Simulation summary

orthorhombic magnesium silicon nitride, +1% biaxial strain in the (010) plane / RPBE / mh* (harmonic average over directions): 1.450 mₑ
KO6ScTi2 (P4/mmm) / revPBE / mh* (harmonic average over directions): 1.198 mₑ
CaCd2Mg2Se6Zn (Cm) / r2SCAN+D3(BJ)-ATM / mh* (harmonic average over directions): 0.586 mₑ
Sb4S4BrI3 (Pm) / PBE+D3(BJ) / mh* (harmonic average over directions): 1.079 mₑ
LaNO2Zr (Pmma) / MS2 (remark: doubtful) / mh* (harmonic average over directions): 0.642 mₑ
InGaAl2Se6 (Cm), +2.4% biaxial strain in the (001) plane / PBE (remark: doubtful) / mh* (harmonic average over directions): 0.773 mₑ
HfO8Sn2Ti (P3m1) / PBEsol (remark: doubtful) / mh* (harmonic average over directions): 3.034 mₑ
AlCl3 (C2/m), -1.2% biaxial strain in the (001) plane / PBE+D3 / mh* (harmonic average over directions): 1.561 mₑ / strain energy: 2.079 meV atom⁻¹ / mean in-plane stress (negative in compression): -1.256 GPa
WO3 (tungsten trioxide) (P-42_1m), -1.2% biaxial strain in the (001) plane / r2SCAN (remark: doubtful) / mh* (harmonic average over directions): 1.592 mₑ
Ca2NaO10Ta3 (P4/mmm) / r2SCAN (remark: doubtful) / mh* (harmonic average over directions): 2.128 mₑ
ScNbO4 (scandium niobate) (Pmn2_1), on the lattice of YNbO4 / PBE+rVV10L (remark: doubtful) / mh* (harmonic average over directions): 2.308 mₑ
HfO6Sr2Ti (I4/m), on the lattice of Sr2HfZrO6 / LDA+U (remark: doubtful) / mh* (harmonic average over directions): 1.750 mₑ
TiSiC2 (P3m1), +1.5% biaxial strain in the (0001) plane / r2SCAN+rVV10 / mh* (harmonic average over directions): 0.361 mₑ / strain energy: 4.977 meV atom⁻¹ / mean in-plane stress (negative in compression): 4.708 GPa
BiCuOSe (P4/nmm), -2% biaxial strain in the (110) plane / r2SCAN / mh* (harmonic average over directions): 0.477 mₑ [observed: unstrained BiCuOSe (P4/nmm): hole mass 0.6 m_e (powder)]
LiBiTiSnO6 (R3) / r2SCAN / mh* (harmonic average over directions): 2.324 mₑ
HfO8Zr3 (Pmm2), -1% biaxial strain in the (100) plane / PBEsol (remark: doubtful) / mh* (harmonic average over directions): 1.587 mₑ